| formula | theory | remark | highest phonon wavenumber at q = 0 (without LO–TO splitting) [cm-1] | measured |
|---|---|---|---|---|
| cubic perovskite barium titanate | DFT-HSE06 | without LO-TO splitting | 478 | BaTiO3 (P4mm): highest zone-centre phonon = 519 cm⁻¹ (polycrystal, Raman) |